{"compound": "Mn3Ca2O8", "space_group": "C2/m", "method": "r²SCAN+rVV10", "maximum local magnetic moment [μ_B]": 2.50, "saturation magnetisation μ_0M_s [T]": 0.00, "energy change from FM to the most stable non-FM ordering [meV per magnetic atom]": -11, "lab value": "ordered moment = 2.5 μB (for Mn, give or take 0.2, the larger of two Mn sites' moments, at 4 K, by neutron diffraction, on a powder)"}
{"compound": "BaNaAs", "space_group": "P4/nmm", "method": "r²SCAN+rVV10", "cell volume per atom [A^3/atom]": 29.8}
{"compound": "SiAs2 (silicon diarsenide)", "space_group": "P-4", "method": "r²SCAN+rVV10", "ρ [g/cm^3]": 4.52, "formation energy with respect to competing phases [meV atom⁻¹]": 130, "E_coh [eV/atom]": 3.62, "density of states at the Fermi level [per eV per atom]": 0.23, "lab value": "SiAs2 (Pbam): density = 4.3 g/cm³"}
{"compound": "Hg2Hf", "space_group": "I4/mmm", "method": "r²SCAN", "enthalpy of formation [eV/atom]": -0.02}
{"compound": "Sn2ZnMgK4", "space_group": "C2/m", "method": "HSE", "calculated smallest direct band-gap energy Eg,dir [eV]": 0.89}
{"compound": "RhAsTe", "space_group": "Pmn21", "method": "r²SCAN", "cell volume per atom [A^3/atom]": 20.6}
{"compound": "Li2AlB", "space_group": "F-43m", "method": "GGA-PBE", "cell volume per atom [A^3/atom]": 10.7}
{"compound": "Rb2Pb(SeO4)2", "space_group": "R-3m", "method": "r²SCAN", "calculated energy gap [eV]": 4.29}
{"compound": "Gd3Ru2Si3", "space_group": "Cmcm", "method": "r²SCAN", "magnetization M [μ_B/atom]": 0.00}
{"compound": "AuCuCs2S2", "space_group": "C2/m", "method": "r²SCAN", "cell volume per atom [A^3/atom]": 33.0}
{"compound": "InMg2Lu", "space_group": "P4/mmm", "system": "no spin", "method": "r²SCAN", "enthalpy of formation [eV/atom]": -0.29}
{"compound": "ZnLiCsCl4", "space_group": "I-4", "method": "r²SCANh", "cell volume per atom [A^3/atom]": 32.0}
{"compound": "NdSb (neodymium monoantimonide)", "space_group": "Fm-3m", "method": "r²SCAN+rVV10", "enthalpy of formation [eV/atom]": -1.45, "lab value": "formation enthalpy = -58.8 kcal/mol (NaCl type)"}
{"compound": "Sr2Ge3O8", "space_group": "C2/m", "method": "HSE", "calculated energy gap [eV]": 4.70}
{"compound": "Rb2BaMo2O8", "space_group": "R-3m", "method": "r²SCAN", "ρ [g/cm^3]": 4.41, "E_coh [eV/atom]": 5.39}
{"compound": "CrN", "space_group": "R-3m", "method": "GGA-PBE", "magnetization M [μ_B/atom]": 0.04}